DFT results

indium monotelluride (I4/mcm), (101) slab, 10.8 Å film / HSE06 (remark: doubtful: the gap is so narrow that the bands may be crossed or inverted) / computed band gap 0.1 eV; vs observed: bulk InTe (I4/mcm): band gap 0.22 eV (polycrystal, optical absorption)
Zn₂Al₇ (P3̄1m), (101̄0) slab, 16.9 Å film / HISS / computed band gap 0.0 eV